Compound	Symmetry	System	Method	Remark	Formation energy [eV/atom]	measured
ordered Sb2S1.5Se1.5	Pmc21, No. 26	-	MACE-MPA-0+D3(BJ) (machine-learned potential)	-	-0.33	-
C40 TaSi2	P6422, No. 181	-	r2SCAN	doubtful: it includes the strain energy of another functional's geometry	-0.45	formation enthalpy = -28 kcal/mol (approximate value)
AlB2N3	Imm2, No. 44	-	LDA	doubtful: it includes the strain energy of another functional's geometry	-1.41	-
Mg6CdZnO8	P2/m, No. 10	-	r2SCAN	-	-2.59	-
CsAlO2	Fd-3m, No. 227	-	r2SCAN	doubtful: it includes the strain energy of another functional's geometry	-2.75	-
InSe	R3m, No. 160	-	optB86b-vdW	doubtful: it includes the strain energy of another functional's geometry	-0.48	formation enthalpy = -118 kJ/mol, or -0.6115 eV/atom (rhombohedral, 298 K)
Nb2CN	C2/m	-	PET-OMat-S (machine-learned potential)	-	-0.76	-
CaSn3Se4	Pm-3m	-	MACE-MPA-0+D3(BJ) (machine-learned potential)	-	-0.90	-
Al2In2GaP3As2	Pm, No. 6	-	MACE-MPA-0 (machine-learned potential)	-	-0.37	-
ordered Sr1.5Ca1.5Hg2	Amm2, No. 38	-	PBEsol	-	-0.49	-
HfZrTiN3	Imm2, No. 44	-	PBE	doubtful: it includes the strain energy of another functional's geometry	-1.82	-
Sn2Pt2S7Se	Cm, No. 8	-	r²SCAN+D3(BJ)	-	-0.55	-
Cs2TiCl4Br2	Imm2, No. 44	-	SevenNet-0+D3(BJ) (machine-learned potential)	-	-1.96	-
InGaO3	Cm	-	PBEsol	-	-1.69	-
InGa5P6	Cm, No. 8	-	r2SCAN	doubtful: it includes the strain energy of another functional's geometry	-0.49	-
WCrPN	P3m1, No. 156	-	PBE	doubtful	-0.26	-
ordered GaSe0.5S0.5	P63mc, No. 186	freestanding sheet, 1L	PBE	doubtful: it includes the strain energy of another functional's geometry	-0.61	-
Hg2TeO4	P2/c, No. 13	-	rev-vdW-DF2	-	-0.62	-
CoNiAl2	P4/mmm, No. 123	-	PBEsol	doubtful: it includes the strain energy of another functional's geometry	-0.62	-
alpha-Ga2O3	R-3c, No. 167	-	AM05	doubtful: it includes the strain energy of another functional's geometry	-1.84	Ga2O3 (C2/m): formation enthalpy = -1080 kJ/mol (298 K)
CO2	P6222	-	PBE+D3	doubtful: it includes the strain energy of another functional's geometry	-0.63	-
Ag4SO	P-43m, No. 215	-	MACE-MPA-0 (machine-learned potential)	-	-0.16	-
SeS3	Im-3m, No. 229	-	PBEsol+D3(BJ)	-	0.13	-
Li4Sn3GeN4O4	P1	-	MACE-MPA-0 (machine-learned potential)	-	-1.05	-
Ta2Se3S2	C2/m, No. 12	-	MACE-MPA-0 (machine-learned potential)	doubtful: it includes the strain energy of another functional's geometry	-0.67	-
Li2CuGe	F-43m, No. 216	-	PET-MAD-S 1.6 (machine-learned potential)	-	-0.34	-
PdNiSi2	Pmm2, No. 25	-	LDA	doubtful: it includes the strain energy of another functional's geometry	-0.51	-
Zr2CN	R-3m, No. 166	-	PET-OMAD-S (machine-learned potential)	-	-1.50	-
PdPtBrCl3	-	sheet	LDA	doubtful: it includes the strain energy of another functional's geometry	-0.51	-
RuCoSi2	P21	-	PET-OMat-S (machine-learned potential)	-	-0.59	-
ordered Mg0.6Zn0.4O	Immm, No. 71	-	r2SCAN	-	-2.40	-
α-Si3N4	-	-	PBE	doubtful: it includes the strain energy of another functional's geometry	-1.09	formation enthalpy = -828.7 kJ/mol (powder, 298.15 K, fluorine combustion calorimetry)